Calculated properties

[GGA-PBEsol] Ta2Nb2VN5 (space group C2/m, no. 12): shortest Ta–X distance (X in the first shell) = 2.108 Å, longest Ta–neighbour distance in the first coordination sphere = 2.183 Å
[GGA-PBE] 3R-CuInO2: calculated band gap = 0.2 eV
[PET-OMat-S (machine-learned potential)] ordered NiGe0.5Si0.5 (space group P2_1/m, no. 11): atomic volume = 13 Å3/atom
[SevenNet-0 (machine-learned potential)] Cu2ZnSnO4 (space group P-3m1), -1.5% biaxial strain in the (0001) plane: strain energy Es = 2.349 meV atom⁻¹, avg. in-plane stress (+ = tension) = -1.825 GPa
[GGA-PBEsol] rutile RuO2, at p = 9 GPa: lowest Γ-point phonon frequency excluding acoustic modes (imaginary reported as negative) = 159.3 1/cm
[r2SCAN+D3(BJ)-ATM] ordered ZnSe0.5S0.5 (space group P3m1, no. 156), ε_[11-20] = -2%, uniaxial (remark: without LO-TO splitting): maximum zone-center phonon frequency (no LO-TO splitting) = 340 1/cm
[GFN1-xTB (tight binding)] SnGe (space group P63mc), at 4.5 GPa: enthalpy relative to the zinc-blende phase = 21.30 meV atom⁻¹
[rev-vdW-DF2] GaBS2 (space group P-6m2), +1.2% biaxial strain in the (0001) plane: strain perpendicular to the (0001) plane = -0.391 %
[LDA] cubic Si3N4: atomic volume = 8 Å3/atom [measured: Si3N4 (P63/m): volume = 10.39 Å³/atom (200 K, diffraction)]
[r²SCAN] Mn8CN (space group Fm-3m) (remark: doubtful: the result may owe much to the strain of another method's geometry): magnetic moment = 2.2 μB per atom
[GGA-PBEsol] GeSi3C3Sn (space group C2), +1.5% biaxial strain in the (001) plane (remark: doubtful: the gap is so narrow that the bands may be inverted): average electron effective mass = 0.23 m0
[PET-OMat-S (machine-learned potential)] TaNb2CN2 (space group C2, no. 5): atomic volume = 11 Å3/atom
[LDA] CoPtNi (space group Imm2, no. 44), biaxially strained by +2% in the (001) plane: magnetic moment = 0.9 μB per atom
[LAK] cubic CsPbBr3 (space group Pm-3m): E_f = -1.7 eV/atom
[GGA-PBE] Mg6Se5Te (space group P3m1, no. 156): atomic volume = 28 Å3/atom
[LDA (VWN)] CuBiNH (space group R3m, no. 160) (remark: doubtful: the gap is so narrow that the bands may be crossed or inverted): calculated lowest direct band-gap energy E_dir = 0.401 eV